{"formula": "ThCr2Si2-type Rh2BaAs2", "sg": "I4/mmm, No. 139", "case": "+2% uniaxial strain along [001], other dimensions held", "xc": "WC", "density of states N(E) averaged over approximately E_F ± 0.2 eV [states/eV per atom]": 0.676, "E_strain [meV atom⁻¹]": 2.630, "uniaxial normal stress (compression negative) [GPa]": 1.949}
{"formula": "Mo2ZrS8", "sg": "C2/m, No. 12", "xc": "rev-vdW-DF2", "density of states N(E) averaged over approximately E_F ± 0.4 eV [states/eV per atom]": 0.308}
{"formula": "C10H34N4Rb2O22P4", "sg": "P-1, No. 2", "xc": "rVV10", "remark": "doubtful", "hole effective mass m_h* harmonically averaged over directions [m0]": 7.146}
{"formula": "Ti2N2Se", "sg": "P-3m1, No. 164", "xc": "TM", "volume per atom [Å³ per atom]": 12.8}
{"formula": "Y2Pb", "sg": "P4/nmm", "case": "on the lattice of Y2Sb", "xc": "PET-MAD-S 1.6 (machine-learned potential)", "Voigt–Reuss–Hill shear modulus [GPa]": 35.23, "Young's modulus E in the Hill approximation [GPa]": 89.67, "second-order elastic constant C11 [GPa]": 97.96, "second-order elastic constant C12 [GPa]": 53.28, "second-order elastic constant C13 [GPa]": 34.39, "second-order elastic constant C33 [GPa]": 156.1}
{"formula": "ScGeTe4", "sg": "Cmc21, No. 36", "xc": "rev-vdW-DF2", "volume per atom [Å³ per atom]": 29.2}
{"formula": "AlW4GeC2", "sg": "P-6m2, No. 187", "xc": "HSE06 hybrid DFT", "density of states N(E) averaged over approximately E_F ± 0.2 eV [states/eV per atom]": 0.420, "Voigt–Reuss–Hill shear modulus [GPa]": 104.2, "Young's modulus E in the Hill approximation [GPa]": 272.1, "second-order elastic constant C11 [GPa]": 352.0, "second-order elastic constant C12 [GPa]": 115.8, "second-order elastic constant C13 [GPa]": 202.6}
{"formula": "carbon dioxide-III", "sg": "Cmce, No. 64", "case": "at 6 GPa", "xc": "rVV10", "remark": "doubtful: two programs disagree under rVV10", "hole effective mass m_h* harmonically averaged over directions [m0]": 2.124}
{"formula": "LiKSe", "sg": "P4/nmm, No. 129", "xc": "r2SCAN meta-GGA", "remark": "doubtful", "hole effective mass m_h* harmonically averaged over directions [m0]": 1.052}
{"formula": "magnesium orthogermanate (Mg2GeO4)", "sg": "Cmc21, No. 36", "xc": "rigid-ion Morse (force field)", "bulk modulus B_0 [GPa]": 174, "experiment": "Mg2GeO4 (Pnma): bulk modulus 120 GPa (Brillouin spectroscopy)"}
{"formula": "hexagonal strontium nickelate", "case": "-3% uniaxial strain along [1-100]", "xc": "r2SCAN meta-GGA", "computed lowest direct bandgap [eV]": 1.819}
{"formula": "InAuGeSe2S2", "sg": "C2, No. 5", "case": "+1.6% uniaxial strain along [100]", "xc": "GLLB-SC", "effective mass of electrons [m0]": 0.16}
{"formula": "GaAu2Mg", "sg": "P63/mmc, No. 194", "xc": "HSE06 hybrid DFT", "remark": "doubtful: it includes the strain energy of another functional's geometry", "E_form [eV per atom]": -0.45}
{"formula": "RhTeBr", "sg": "P3m1", "xc": "r2SCAN meta-GGA", "remark": "doubtful", "hole effective mass m_h* harmonically averaged over directions [m0]": 1.531}
{"formula": "Co8ZnInAl6", "sg": "Fmmm", "xc": "r2SCAN meta-GGA", "remark": "doubtful: it includes the strain energy of another functional's geometry", "E_form [eV per atom]": -0.36}
{"formula": "MnFe2Pt2Pd5", "sg": "P4/mmm", "xc": "r2SCAN meta-GGA", "density of states N(E) averaged over approximately E_F ± 0.2 eV [states/eV per atom]": 0.703, "near-E_F spin polarization [%]": -40.11, "largest local magnetic moment (spin contribution) [Bohr magnetons]": 4.080}
{"formula": "Zn2BiSbO6", "sg": "R-3", "xc": "GW (G₀W₀@r2SCAN)", "strong-absorption onset (α = 10 μm⁻¹) [eV]": 4.496, "reflectance at 589 nm [%]": 12.59, "n at 589 nm": 2.100, "optical extinction coefficient at a wavelength of 589 nm": 0.000, "n at 193 nm": 2.148, "optical extinction coefficient at a wavelength of 193 nm": 1.029}
{"formula": "CoNi7", "sg": "R-3m, No. 166", "case": "on the lattice of Mn7Co", "xc": "HISS", "remark": "doubtful: the cell isn't fully relaxed", "computed band-gap energy [eV]": 0.00}
{"formula": "BaGe3S4", "sg": "Cmmm, No. 65", "xc": "PET-OMat-S (machine-learned potential)", "Voigt–Reuss–Hill shear modulus [GPa]": 31.48, "Young's modulus E in the Hill approximation [GPa]": 79.81, "VRH Poisson's ratio": 0.268, "polycrystalline longitudinal sound velocity [km/s]": 4.836, "v_t (polycrystal) [km/s]": 2.724, "Debye characteristic temperature from elastic data [K]": 314.3}
{"formula": "YbNaCs2I6", "sg": "Fm-3m, No. 225", "xc": "mBEEF", "remark": "doubtful", "hole effective mass m_h* harmonically averaged over directions [m0]": 1.192}
{"formula": "SnAl2O5", "sg": "Pnnm, No. 58", "xc": "HSE06 hybrid DFT", "E_form [eV per atom]": -2.45}
{"formula": "Ni5Zn", "sg": "P6/mmm, No. 191", "xc": "MS-B86bl", "computed band-gap energy [eV]": 0.00}
{"formula": "AlIn4N4Sb", "sg": "R3m, No. 160", "case": "+2% biaxial strain in the (0001) plane, other dimensions held", "xc": "DFT (PBEsol)", "density of states N(E) averaged over approximately E_F ± 0.2 eV [states/eV per atom]": 0.151, "E_strain [meV atom⁻¹]": 9.533, "average of the two in-plane principal stresses (tension taken as positive) [GPa]": 4.445}
{"formula": "Ag4Pt", "sg": "R-3m", "xc": "DFT (PBEsol)", "E_form [eV per atom]": -0.02}